PBEsol gives In (Im-3m) a cell volume per atom of 26 Å³ per atom. Experiment gives In (I4/mmm) a volume of 25.49 Å³/atom (diffraction).
r²SCAN gives WMoZr6N12 (Cm) (uniaxial strain ∥ [010]: +0.5%) a cell volume per atom of 13 Å³ per atom.
PBEsol gives Hg2Cu4SiGeS4Se4 (P1) (at 8 GPa) a cell volume per atom of 18 Å³ per atom.
PET-MAD-S 1.6 (machine-learned potential) gives PdInF6 (P21/c) a cell volume per atom of 14 Å³ per atom.